In₃AlGa₂P₆ in P31m, biaxially strained by -2% in the (0001) plane; PBEsol (remark: doubtful); average electronic part of the relative permittivity: 10.15; long-wavelength refractive index n_∞ averaged over polarisation directions: 3.186
Na₃AuO in Pm-3m; PW91 (remark: doubtful); average electronic part of the relative permittivity: 6.188; long-wavelength refractive index n_∞ averaged over polarisation directions: 2.488
Sc5AlN6 in P31m; PBE (remark: doubtful); average electronic part of the relative permittivity: 7.282; long-wavelength refractive index n_∞ averaged over polarisation directions: 2.698
Pb2ZrTiO6 in Pmm2; PBEsol; average electronic part of the relative permittivity: 6.536; long-wavelength refractive index n_∞ averaged over polarisation directions: 2.557; frequency of the lowest Γ-point optical mode (negative values denote imaginary frequencies): 15.45 cm-1 [experiment: PbZr0.5Ti0.5O3 (alloy, P4mm): refractive index 2.54 (film, ellipsometry at 633 nm); PbZr0.5Ti0.5O3 (perovskite, P4mm): electronic permittivity 5.64 (film, spectroscopic ellipsometry)]
LiI (lithium iodide) in Fm-3m; PBE+D3; average electronic part of the relative permittivity: 4.247; long-wavelength refractive index n_∞ averaged over polarisation directions: 2.061; birefringence (n_e − n_o): 0.000 [experiment: electronic permittivity 3.8, refractive index 1.955 (at 589 nm, 298 K)]
ZnTe (zinc telluride) in F-43m; PBE (remark: doubtful); average electronic part of the relative permittivity: 9.073 [experiment: electronic permittivity 7.28 (sphalerite)]
cinnabar-type mercury telluride, biaxially strained by +0.5% in the (0001) plane; r²SCAN (remark: doubtful); average electronic part of the relative permittivity: 11.86; long-wavelength refractive index n_∞ averaged over polarisation directions: 3.443 [experiment: unstrained HgTe (F-43m): refractive index 3.7; unstrained HgTe (zincblende, F-43m): electronic permittivity 15.2 (77 K)]
cubic aluminum antimonide, ε = +3% along [001], all other strain components zero; PBE (remark: doubtful); average electronic part of the relative permittivity: 12.10 [experiment: unstrained AlSb (cubic, F-43m): electronic permittivity 10.2]
ZrSi₇C₈ in P3m1; PBE (remark: doubtful); average electronic part of the relative permittivity: 9.908; long-wavelength refractive index n_∞ averaged over polarisation directions: 3.148
LiNbO₂ (lithium niobite) in P6₃/mmc; PBEsol; average electronic part of the relative permittivity: 8.616
LiCl (lithium chloride) in Fm-3m, keeping the LiBr lattice; PBE+D3(BJ); average electronic part of the relative permittivity: 2.775; long-wavelength refractive index n_∞ averaged over polarisation directions: 1.666; birefringence (n_e − n_o): 0.000 [experiment: unstrained LiCl (NaCl type, Fm-3m): electronic permittivity 2.7 (infrared reflectivity oscillator fit); unstrained LiCl (rocksalt, Fm-3m): refractive index 1.66 (single crystal)]
Sn₂GeSiO₈ in Cmmm; PBE (remark: doubtful); average electronic part of the relative permittivity: 4.494
CdHgBe₂S₄ in P3m1, uniaxial strain ε = -1.5% along [0001]; PBEsol (remark: doubtful); average electronic part of the relative permittivity: 6.731
NaSbO₂ (sodium antimonite) in P4mm, biaxially strained by -1% in the (110) plane; PBEsol (remark: doubtful); average electronic part of the relative permittivity: 6.803; long-wavelength refractive index n_∞ averaged over polarisation directions: 2.608
zinc-blende GaP in F-43m, on the lattice of AlP; PBE; average electronic part of the relative permittivity: 10.73; long-wavelength refractive index n_∞ averaged over polarisation directions: 3.276; birefringence (n_e − n_o): 0.000 [experiment: unstrained GaP (F-43m): refractive index 3.45 (300 K); unstrained GaP (cubic, F-43m): electronic permittivity 9.1]
NaCl-type thallium(I) iodide; LDA; average electronic part of the relative permittivity: 5.831 [experiment: TlI (Cmcm): electronic permittivity 7.7 (square of refractive index, labelled sodium D line)]
InGaAlN₃ in P3m1; PBEsol (remark: doubtful); average electronic part of the relative permittivity: 6.799; long-wavelength refractive index n_∞ averaged over polarisation directions: 2.607
InAlN₂ in P3m1, uniaxial strain ε = +0.5% along [0001]; PBEsol (remark: doubtful); average electronic part of the relative permittivity: 6.453
Mg2SSe in P3m1, at 4 GPa; PBE+D3; average electronic part of the relative permittivity: 4.391
rock salt magnesium sulfide in Fm-3m, [001], [110] shear strain component = +1.8%; PBE; average electronic part of the relative permittivity: 5.416; long-wavelength refractive index n_∞ averaged over polarisation directions: 2.327 [experiment: unstrained MgS (B1, Fm-3m): refractive index 2.271 (at 589 nm); unstrained MgS (rock-salt, Fm-3m): electronic permittivity 5.11]
SrTiO₃ (STO) in Amm2; LDA; average electronic part of the relative permittivity: 6.247; long-wavelength refractive index n_∞ averaged over polarisation directions: 2.499 [experiment: SrTiO3 (Pm-3m): electronic permittivity 6.2 (square of refractive index), refractive index 2.49 (average index, visible)]
zinc blende indium phosphide; LDA (remark: doubtful); average electronic part of the relative permittivity: 12.18; long-wavelength refractive index n_∞ averaged over polarisation directions: 3.490 [experiment: electronic permittivity 9.61, refractive index 3.45 (at 918 nm)]
Al3PAs2 in Cmc21; RPBE; average electronic part of the relative permittivity: 8.764; long-wavelength refractive index n_∞ averaged over polarisation directions: 2.960
K₃BaSe₂I in P4/mmm; PBEsol (remark: doubtful: differences from other cells or methods may come from unequal k-meshes, smearings or other settings); average electronic part of the relative permittivity: 3.972
MgZnO₂ in P-4m2; PBE+U+D3(BJ); average electronic part of the relative permittivity: 3.708
Cu₂InScO₄ in P-3m1; PBE (remark: doubtful); average electronic part of the relative permittivity: 5.657; long-wavelength refractive index n_∞ averaged over polarisation directions: 2.378
wurtzite cadmium sulphide, biaxially strained by -1.6% in the (0001) plane; PBE (remark: doubtful); average electronic part of the relative permittivity: 6.117; long-wavelength refractive index n_∞ averaged over polarisation directions: 2.473 [experiment: unstrained CdS (P63mc): electronic permittivity 5.26; unstrained CdS (greenockite, P63mc): refractive index 2.5]
SnSi3O8 in Immm; r²SCAN; average electronic part of the relative permittivity: 3.479; long-wavelength refractive index n_∞ averaged over polarisation directions: 1.865
γ-silicon nitride in Fd-3m; PBE; average electronic part of the relative permittivity: 5.244 [experiment: Si3N4 (amorphous): electronic permittivity 3.8]
CuAu-ordered AlGaAs₂ in P-4m2; PBE (remark: doubtful); average electronic part of the relative permittivity: 12.04
ZrSiC2 in R3m, +0.8% uniaxial strain along [0001]; PBEsol (remark: doubtful); average electronic part of the relative permittivity: 14.91; long-wavelength refractive index n_∞ averaged over polarisation directions: 3.861
CdZnSSe in P3m1, keeping the MgZnSSe lattice; LDA (remark: doubtful); average electronic part of the relative permittivity: 7.096; long-wavelength refractive index n_∞ averaged over polarisation directions: 2.664